Calculated properties

crystal  space group  functional  remark  result  experiment
hexagonal Ti5Si3  -  LDA  -  rigidity modulus μ of the isotropic aggregate 102 GPa; Young's modulus of a randomly oriented polycrystal 252 GPa; ν (polycrystalline) 0.233; elastic stiffness c11 310 GPa; elastic stiffness c12 127 GPa; elastic stiffness c13 63.8 GPa  shear modulus 96 GPa (single crystal, Hill average of elastic constants measured by resonance), Young's modulus 235 GPa (polycrystal, nanoindentation at 50 mN), Poisson's ratio 0.22 (hexagonal D88 (Mn5Si3 type), single crystal, derived from measured single-crystal elastic constants), C11 285 GPa (hexagonal Ti5Si3, 298 K), C12 106 GPa (single crystal, rectangular parallelepiped resonance), C13 53 GPa
Fe2Mo3O8  P63mc  PBE0  in its own antiferromagnetic order  magnetization M 0.00 μB per atom  -